DFT results

We ran r2SCAN+rVV10 on AuInTe2 (I-42d) and found that its net spin moment is 0.0 μB/atom.

When Pt3 S4 Tl2 (#69) is calculated with r2SCAN+rVV10, the E_form is -0.4 eV atom⁻¹.

When Br4 Cu1 Ni1 (#7) is calculated with a study of an altermagnet's splitting in HSE06 (with r2SCAN+U+rVV10's k-mesh correction), the HSE06-calculated average altermagnetic (AM) splitting of opposite-spin bands is 0.046 eV.

When Co1 N1 Sr1 (#57) is calculated with DFT (r2SCAN), the net spin moment is 0.0 μB/atom.

We ran hybrid DFT (HSE06) on Ac1 O6 Ra2 Sb1 (#4) and found that its calculated E_g (direct) is 4.84 eV, its ρ is 8.50 g cm⁻³ and its ΔE vs. competing phases is 84 meV atom⁻¹.

We ran r2SCAN+U on Cr1 O4 Re1 (#65) and found that its average volume per atom is 10 Å3/atom. Experimentally, Cr1 O4 Re1 (C2/m) has a volume of 10.23 Å³/atom (diffraction).

When Ti3Fe9Si4 (I4/mmm) is calculated with DFT (r2SCAN), the average volume per atom is 11 Å3/atom.

When Cs2 F6 Ni1 Pd1 (#123) (element: Pd) is calculated with r2SCAN+U+V (U and V by linear response), the r2SCAN+U+V band gap is 4.73 eV.

We ran r2SCAN+rVV10 on CsMoCl3 (P-6m2) and found that its average volume per atom is 26 Å3/atom.

When Lu1 O3 Sm1 (#62) is calculated with DFT (PBE), the average volume per atom is 14 Å3/atom.

When ZnBeTe2 (P-4m2) is calculated with r2SCAN+rVV10, the ρ is 5.43 g cm⁻³, the ΔE vs. competing phases is 18 meV atom⁻¹ and the E_coh is 3.12 eV atom⁻¹.

We ran DFT (r2SCAN) on potassium tetrachlorochromate(II) (#14) and found that its average volume per atom is 28 Å3/atom.